Simulation summary

When Cd1 O4 Sn3 (Amm2, no. 38) (+1% (001) biaxial strain) is calculated with vdW-DF2, the volume per atom is 21.2 Å³/atom.
When C15 LaMg2 (Fd-3m, no. 227) is calculated with DFT (r2SCAN), the volume per atom is 28.3 Å³/atom. Experiment gives it a volume of 28.14 Å³/atom (diffraction).
When GaAlNP (P3m1) (at 1.5 GPa) is calculated with hybrid DFT (HSE06), the volume per atom is 15.2 Å³/atom.
We ran DFT (r2SCAN) on Cu1 Pd1 W1 (Cmcm, no. 63) and found that its volume per atom is 13.9 Å³/atom.
When NaCu2PSe4 (I-42m) is calculated with DFT (PBEsol), the volume per atom is 21.9 Å³/atom.
We ran DFT (PBEsol) on aluminum orthoniobate (Pnc2, no. 30) (+0.8% [100] uniaxial strain) and found that its volume per atom is 10.1 Å³/atom.
When SrPb3Se4 (Cmmm) is calculated with DFT (r2SCAN), the volume per atom is 29.9 Å³/atom.
When As1 Ba2 Ge2 P1 Ru4 (Amm2, no. 38) is calculated with PET-OMAD-S (machine-learned potential), the volume per atom is 20.1 Å³/atom.
When LiGaSi (P63/mmc) is calculated with rSCAN, the volume per atom is 19.3 Å³/atom. Measurements on LiGaSi (F-43m) find a volume of 18.83 Å³/atom (diffraction).
When Cu1 Hf1 Ni1 Rh1 (Pmmm, no. 47) (-1.6% (001) biaxial strain) is calculated with GAM, the volume per atom is 14.2 Å³/atom.
When Co2 P2 Rb1 (I4/mmm, no. 139) is calculated with vdW-DF3-opt1, the volume per atom is 17.9 Å³/atom.
We ran DFT (r2SCAN) on Ag1 Si1 Y1 (P-62m, no. 189) and found that its volume per atom is 20.0 Å³/atom.
We ran PET-OMAD-S (machine-learned potential) on Hg1 Se1 Sn1 (Cmme, no. 67) (pressure: 3 GPa) and found that its volume per atom is 24.0 Å³/atom.
We ran DFT (r2SCAN) on Rb2PdF3Br (Amm2) and found that its volume per atom is 22.6 Å³/atom.
We ran HSE12+SOC on Ca2Zn2SiGe (P-6m2) and found that its volume per atom is 21.7 Å³/atom.
When Au2InAg2Sb (P-4m2) is calculated with hybrid DFT (HSE06), the volume per atom is 22.6 Å³/atom.